We ran HSE06 on a (001) slab of La3GeS2 (space group Immm, no. 71) (12.5 Å film) and found that its calculated band gap E_g is 0.00 eV.
When a (10-10) film of BaGa5 (about 8 Å thick, with Al for the outermost Ga) is calculated with rMS-RPBEl (remark: doubtful), the electronic DOS in a window of about ±0.2 eV centered on the Fermi energy is 0.264 states/eV per atom.
When a (100) slab of NbRh5 (space group Cmmm, no. 65) (7.7 Å film) is calculated with HISS, the WF is 4.81 eV.
When Al5P2Sb3 (space group I-4m2, no. 119) is calculated with r²SCAN, the unit-cell parameter a is 4.164 angstrom and the unit-cell edge length c is 29.50 angstrom.
We ran r²SCAN+D3(BJ)-ATM on the (001) surface of Ca5Pd2 (space group C2/c) (7.6 Å film) and found that its calculated band gap E_g is 0.00 eV.
We ran PBEsol on a nanosheet of TiCrCl6 and found that its valence band maximum below the vacuum level is 5.16 eV.
When neutral Va_Fe (site 4 of 5) in Fe14AlSi (space group P4/mmm, no. 123) (32-atom cell, from the pure elements) is calculated with r²SCAN, the E_f is 2.20 eV.
We ran HSE06 on SrAsH (space group P21/m, no. 11) and found that its shortest interatomic distance is 1.545 angstrom.
We ran HSE03 on Al5S6 (space group C2/m, no. 12) and found that its electronic DOS in a window of about ±0.4 eV centered on the Fermi energy is 0.207 states/eV per atom.
When a (10-10) slab of Sc2SiTe (space group R-3m, no. 166) (5.7 Å film) is calculated with r²SCAN+SOC, the electronic DOS in a window of about ±0.2 eV centered on the Fermi energy is 0.891 states/eV per atom.
In experiments on RbGdTe4 (P4/nbm), the volume is 35.29 Å³/atom (diffraction). We ran SevenNet-0 (machine-learned potential) on RbGdTe4 (space group P4/nbm, no. 125) and found that its average volume per atom is 37.0 A^3/atom.
We ran r²SCAN on a (100) film of MgPtIn (about 14 Å thick, with Ga for the outermost In) and found that its WF is 3.85 eV.
We ran r²SCAN on a (110)-oriented film of Cs2In2As2S (about 12 Å thick (on the ordered crystal's own axes), with Tl for the outermost Cs) and found that its valence band maximum below the vacuum level is 4.97 eV.
When neutral Y_i in YCu3Al2 (space group P6/mmm, no. 191) (54-atom cell, from the pure elements) is calculated with HSE06 (remark: doubtful: it includes the strain energy of another functional's geometry), the E_f is 1.91 eV.
When a (110)-oriented film of TaNiAl2 (about 8 Å thick (on the ordered crystal's own axes), with Ti for the outermost Al) is calculated with HSE06, the calculated band gap E_g is 0.00 eV.
We ran r²SCAN+rVV10+SOC on Cl_O in Sc2Ti2Sn2O (space group I4/mmm, no. 139) (1 in 5) and found that its electronic DOS in a window of about ±0.4 eV centered on the Fermi energy is 0.795 states/eV per atom.